DFT results

With r²SCAN+D3(BJ), we obtain for alpha-tin monoxide a lattice constant a of 3.795 Å and a lattice constant c of 4.784 Å. Experimentally, SnO (P4/nmm) has a = 3.793 Å (litharge type (B10)). With PET-OMat-S (machine-learned potential), we obtain for SnC₃Si₁₂ [P3m1] a shear modulus (Hill average) of 56.41 GPa, a Young's modulus (Hill average) of 139.4 GPa, an elastic constant C11 of 149.3 GPa, an elastic constant C12 of 48.34 GPa, an elastic constant C13 of 41.38 GPa and an elastic constant C33 of 244.1 GPa. Calculations on a slab model of the (101̄0) surface of platinum ditelluride (thickness ~14 Å, Se replacing the outermost Te atoms) with LDA yield a work function of 5.5 eV. Calculations on the (010) Ge₅Si₃C₂ surface [Cm] (5.5 Å thick film) with PET-MAD-S 1.6 (machine-learned potential) yield a surface energy of 1.0 J/m2. With PBE, we obtain for neutral V(O) (site 22 of 24) in La₄Ti₅Te₃O₂₄ [P1] (calculated in a cell of 36 atoms) a theoretical widest gap near the Fermi level of 2.220 eV and a theoretical gap between filled and empty levels of 2.220 eV. With PET-OMat-S (machine-learned potential), we obtain for Sc₄Fe₃CoRh₄ [P2/m] a shear modulus (Hill average) of 56.65 GPa, a Young's modulus (Hill average) of 146.1 GPa, a highest zone-centre vibration of the computed cell of 313.1 cm⁻¹, an energy of mixing from ScFeRh and ScCoRh in the Imma structure of -4.598 meV/atom, a Poisson's ratio (Hill average) of 0.289 and a longitudinal speed of sound in a polycrystal of 5.106 km/s. Calculations on the (0001) WRh₃ surface [P6₃/mmc] (6.5 Å thick film) with PBEsol yield a density of states within about 0.2 eV of the Fermi level of 1.371 states/eV per atom. With PBEsol, we obtain for HfGeZrTiO₈ [I4̄] a hole mass (harmonic mean over directions) of 2.020 m_e, a shear modulus (Hill average) of 49.13 GPa, a Young's modulus (Hill average) of 137.3 GPa, an elastic constant C11 of 400.6 GPa, an elastic constant C12 of 185.6 GPa and an elastic constant C13 of 128.4 GPa. Calculations on YNiRh4 [Cmmm] with SevenNet-l3i5 (machine-learned potential) (remark: doubtful: the cell and its end members may not have kept one structure) yield an energy of mixing from YNi5 and YRh5 in the P6/mmm structure of -21.02 meV/atom. Calculations on a neutral Si vacancy in TiGeCSi [P3m1] (36-atom cell, from the pure elements) with PET-MAD-S 1.6 (machine-learned potential) yield a formation energy of 2.0 eV. Calculations on Sn₃PbO₄ [I4mm] with LDA yield a formation energy of -1.5 eV/atom. Calculations on W(Hf) in C15 HfZn₂ (1-in-8 replacement) with PBEsol yield a density of states within about 0.4 eV of the Fermi level of 0.856 states/eV per atom. With r²SCAN+rVV10, we obtain for selenium monosulfide [P4/mmm] a density of states within about 0.4 eV of the Fermi level of 0.497 states/eV per atom. With PET-OMAD-S (machine-learned potential), we obtain for P(S) (next to 3 Sn) in MoSn₃S₈ [R3̄m] (1-in-16 replacement) a substitution energy of 1.4 eV. Calculations on dinickel germanide [P6₃/mmc] with PBEsol yield a density of states within about 0.2 eV of the Fermi level of 0.599 states/eV per atom. Calculations on cinnabar CdTe [P3121] with r²SCAN yield a theoretical band gap of 0.6 eV. As measured, CdTe (zinc blende, F-43m) has a band gap of 1.5 eV. Calculations on Cl(Se) (site 3 of 5) in Nb₂W₂S₃Se₅ [P3m1] (20% Cl-doped) with GFN1-xTB (tight binding) yield a density of states within about 0.4 eV of the Fermi level of 0.429 states/eV per atom. With PBEsol, we obtain for zinc silicon nitride [P3m1] (remark: doubtful) a mean electronic relative permittivity of 5.976. With PBEsol, we obtain for the (110) B1 aluminum nitride surface (8.6 Å thick film) an ionization potential of 4.6 eV. When AlN (P63mc) is measured, the ionisation energy is 9.5 eV (air-exposed epitaxial film, unchanged after sputter and anneal, synchrotron ARUPS). With PBEsol, we obtain for cesium antimony bromide [P3̄m1] a density of 4.396 g/cm³, a mean distance to the nearest neighbour of 2.981 Å, a lattice constant a of 7.843 Å, a lattice constant c of 9.652 Å and a mean distance from Sb to its 6 nearest neighbours of 2.785 Å. As measured, it has a = 7.902, c = 9.712 Å (layered vacancy-ordered perovskite, 300 K, powder XRD). Calculations on neutral V(Ga) in zinc-blende gallium phosphide [F4̄3m] (32-atom host supercell, Ga-rich regime) with r²SCAN yield a formation energy of 4.8 eV. Calculations on S(Br) in H₂Cd₂O₂BrCl [P3m1] (25% S-doped) with PBEsol (remark: doubtful) yield a theoretical widest gap near the Fermi level of 1.289 eV. With SevenNet-l3i5 (machine-learned potential), we obtain for the (112̄0) Cd₂STe surface [P3m1] (4.3 Å thick film) a surface energy of 0.1 J/m2. Calculations on the (101̄0) NiPt surface [R3̄m] (3.9 Å thick film) with PET-OMat-S (machine-learned potential) yield a surface energy of 2.0 J/m2.